Simulation summary

Crystal & Symmetry & Method & Cell volume per atom [Å^3/atom] & experiment \\
\hline
rutile vanadium dioxide & - & r²SCAN+D3(BJ)-ATM & 9.7 & volume = 9.77 Å³/atom (diffraction) \\
monoclinic Cu$_{4}$SnSiTe$_{6}$ & Cm, no. 8 & r²SCAN & 27.4 & - \\
LaTaO4 & Cmc21 & PET-OMAD-S (machine-learned potential) & 14.1 & volume = 13.63 Å³/atom (diffraction) \\
orthorhombic SrCa$_{3}$Pd$_{4}$Ag$_{4}$ & Pmm2, no. 25 & PET-OMat-S (machine-learned potential) & 21.2 & - \\
cubic PbAlO$_{3}$ & Pm$\bar{3}$m, no. 221 & HSE & 10.5 & - \\
orthorhombic InAlSeS & Pnma, no. 62 & rev-vdW-DF2 & 25.3 & - \\
Ag4Al3 & R-3m & EAM (force field) & 16.8 & - \\
C14 Laves phase ScTc$_{2}$ & - & r²SCAN & 16.8 & - \\
orthorhombic TaSi$_{2}$C$_{3}$ & Cmc2$_{1}$, no. 36 & r²SCAN+rVV10 & 11.3 & - \\
monoclinic Au$_{2}$Cl$_{3}$F & C2, no. 5 & optB88-vdW & 23.0 & - \\
hexagonal Hf$_{6}$GaSb$_{2}$ & P$\bar{6}$2m, no. 189 & BEEF-vdW & 21.3 & - \\
Au3Cu2 & Immm & r²SCAN & 15.2 & - \\
tetragonal SrPd$_{2}$Au$_{4}$ & I4/mmm, no. 139 & r²SCAN & 19.2 & - \\
trigonal CsSnSbBr$_{6}$ & P312, no. 149 & PET-OMAD-S (machine-learned potential) & 42.1 & - \\
Ag5Au2 & C2/m & GGA-PBEsol & 16.7 & - \\
Sc3GaO & Cmcm & SevenNet-l3i5 (machine-learned potential) & 17.1 & - \\
orthorhombic strontium stannate & Pnma, no. 62 & HSE & 13.2 & volume = 13.13 Å³/atom (diffraction) \\
monoclinic FeRu$_{2}$Co$_{5}$Ni$_{2}$ & Cm, no. 8 & MACE-MPA-0 (machine-learned potential) & 11.6 & - \\
cubic NiSn$_{2}$ & Fm$\bar{3}$m, no. 225 & r²SCAN & 20.2 & - \\
Ba2Au6Ge3 & P-62m & GGA-PBEsol & 22.3 & - \\
Ba2TbNbO6 & I4/m & MACE-MPA-0 (machine-learned potential) & 15.7 & volume = 15.19 Å³/atom (diffraction) \\
hexagonal Au$_{2}$Ga$_{2}$Sb & P6$_{3}$/mmc, no. 194 & r²SCAN+SOC & 20.8 & - \\
monoclinic BaIrRhGa$_{5}$ & C2/m, no. 12 & HSE & 20.2 & - \\
orthorhombic Sc$_{3}$Hf$_{4}$Zr$_{4}$ & Immm, no. 71 & PET-OMat-S (machine-learned potential) & 23.1 & - \\
GeSi4 & I41/amd & r²SCAN & 20.6 & - \\
BaHSeBr & Cmc21 & PET-OMat-S (machine-learned potential) & 32.4 & - \\
orthorhombic Ni$_{3}$P (trinickel phosphide) & Cmcm, no. 63 & GGA-PBEsol & 10.6 & Ni3P (I-4): volume = 10.98 Å³/atom (diffraction) \\
monoclinic NbTi$_{2}$TeSe$_{5}$ & Cm, no. 8 & rVV10 & 24.2 & - \\
orthorhombic Ta$_{4}$TiPt$_{3}$ & Cmmm, no. 65 & r²SCAN & 16.6 & - \\
rhombohedral La$_{2}$PbSnO$_{6}$ & R3, no. 146 & OFR2 & 16.0 & - \\
rhombohedral Sr$_{3}$Ca$_{5}$Ni$_{2}$S$_{12}$ & R32, no. 155 & r²SCAN & 22.0 & - \\
monoclinic Cu$_{3}$SbTe$_{3}$Se & Cm, no. 8 & PET-OMAD-S (machine-learned potential) & 26.0 & - \\